{"compound": "1T-tin(IV) sulfide", "system": "-2% isotropic strain within the (0001) plane", "method": "PBE+D3(BJ)", "lattice parameter a [Å]": 3.594, "unit cell dimension c [Å]": 5.886, "volumetric mass density [g/cm3]": 4.609, "mean nearest-neighbour distance [Å]": 2.563, "shortest S nearest-neighbour distance [Å]": 2.563, "longest center-to-vertex distance in the S coordination polyhedron [Å]": 2.563, "measured": "unstrained SnS2 (hexagonal, P-3m1): density 4.5 g/cm³; unstrained SnS2 (trigonal layered, P-3m1): a = 3.646, c = 5.893 Å (single crystal, single-crystal XRD)"}
{"compound": "Zn2STe", "space_group": "P3m1", "system": "at a pressure of 1 GPa", "method": "LDA", "calculated band gap [eV]": 0.38, "measured": "ZnS0.5Te0.5 (alloy) at ambient pressure: band gap 2.36 eV"}
{"compound": "Y3TiN4", "space_group": "Pm-3m", "method": "PBEsol", "calculated band gap [eV]": 0.00}
{"compound": "rock-salt scandium monosulfide", "system": "+2.4% uniaxial deformation along [001]", "method": "PET-MAD-S 1.6 (machine-learned potential)", "strain energy [meV atom⁻¹]": 6.689, "uniaxial stress σ (positive in tension) [GPa]": 4.862}
{"compound": "AlBAs2", "space_group": "P-4m2", "system": "-0.5% uniaxial strain along [100]", "method": "PBE+D3(BJ)", "atomic volume [Å³ per atom]": 17.9}
{"compound": "Ca2N", "space_group": "R-3m", "method": "r2SCAN", "DOS within ~0.2 eV of EF [states/eV per atom]": 0.264, "mean magnitude of the group velocity on the Fermi surface [10⁵ m/s]": 5.228, "direction-averaged Drude plasma frequency [eV]": 2.823, "Drude ħω_p (ab-plane component) [eV]": 3.400, "Drude ħω_p (c-axis component) [eV]": 0.886, "bulk resistivity × MFP, directional mean [10⁻¹⁶ Ω m²]": 32.39, "measured": "plasma energy 2.78 eV (Drude-Lorentz fit to reflectivity)"}
{"compound": "RuWMo2", "space_group": "Fm-3m", "method": "PBE", "DOS within ~0.2 eV of EF [states/eV per atom]": 1.277, "mean magnitude of the group velocity on the Fermi surface [10⁵ m/s]": 3.636}
{"compound": "AgCu2Sn", "space_group": "P-6m2", "method": "PBE", "atomic volume [Å³ per atom]": 18.3}
{"compound": "InAlPAs", "space_group": "Pmm2", "system": "-0.5% isotropic strain within the (001) plane", "method": "PBEsol", "remark": "doubtful", "electron band mass [mₑ]": 0.10}
{"compound": "WC-type NbN", "space_group": "P-6m2", "system": "at 1.5 GPa", "method": "PBEsol", "DOS within ~0.2 eV of EF [states/eV per atom]": 0.119, "direction-averaged Drude plasma frequency [eV]": 1.673, "Drude ħω_p (ab-plane component) [eV]": 1.786, "bulk resistivity × MFP, directional mean [10⁻¹⁶ Ω m²]": 56.17, "resistivity–mean free path product in the basal plane [10⁻¹⁶ Ω m²]": 50.22, "c-axis resistivity scaling figure of merit (ρ0λ) [10⁻¹⁶ Ω m²]": 73.64, "measured": "NbN (Fm-3m): plasma energy 10.6 eV (film, ellipsometry), plasma energy 7.17 eV (film, 295 K, Drude-Lorentz fit to published optical spectra)"}
{"compound": "KYS2", "space_group": "R-3m", "system": "-0.75% isotropic strain within the (0001) plane", "method": "PBEsol", "atomic volume [Å³ per atom]": 24.7, "measured": "unstrained KYS2 (R-3m): volume 25.54 Å³/atom (293 K, diffraction)"}
{"compound": "clausthalite (lead(II) selenide)", "method": "r2SCAN+rVV10", "calculated band gap [eV]": 0.56, "measured": "band gap 0.26 eV (295 K, optical absorption edge)"}
{"compound": "HgTe", "space_group": "F-43m", "method": "PET-OMAD-S (machine-learned potential)", "Poisson's ratio (Voigt–Reuss–Hill average)": 0.392, "polycrystalline longitudinal elastic wave velocity vl [km s⁻¹]": 2.502, "transverse sound velocity vt of the polycrystalline aggregate [km s⁻¹]": 1.056, "θD from elastic constants [K]": 109.0, "measured": "Poisson's ratio 0.344 (isotropic average of measured elastic constants), longitudinal speed of sound 2.76 km/s (298 K), Debye temperature 147.5 K (calorimetric, limit T to 0 K)"}
{"compound": "Ag", "space_group": "Fm-3m", "system": "-3% biaxial strain in the (001) plane", "method": "PBEsol", "electrical resistivity at 300 K [μΩ cm]": 1.6, "measured": "unstrained Ag (Fm-3m): resistivity 1.63 μΩ cm (bulk)"}
{"compound": "fluorite-type barium fluoride", "method": "PET-OMAD-S (machine-learned potential)", "polycrystalline longitudinal elastic wave velocity vl [km s⁻¹]": 4.317, "transverse sound velocity vt of the polycrystalline aggregate [km s⁻¹]": 2.108, "θD from elastic constants [K]": 262.1, "measured": "longitudinal speed of sound 4.342 km/s (fluorite, 298 K, Hill average, pulse superposition), transverse speed of sound 2.284 km/s (fluorite, 298 K, Hill average, pulse superposition), Debye temperature 283 K (cubic)"}
{"compound": "Li2PdGa", "space_group": "F-43m", "method": "optB88-vdW", "atomic volume [Å³ per atom]": 14.3}